Formula  Symmetry  observed  Functional  Volume [Å³/atom]
WO₃ (tungsten trioxide)  P3, #143  WO3 (P21/c): volume = 13.22 Å³/atom (diffraction)  r2SCAN meta-GGA  13.8
ordered Ga₁.₂₅Al₁.₇₅O₄  R3m, #160  -  r2SCAN meta-GGA  10.8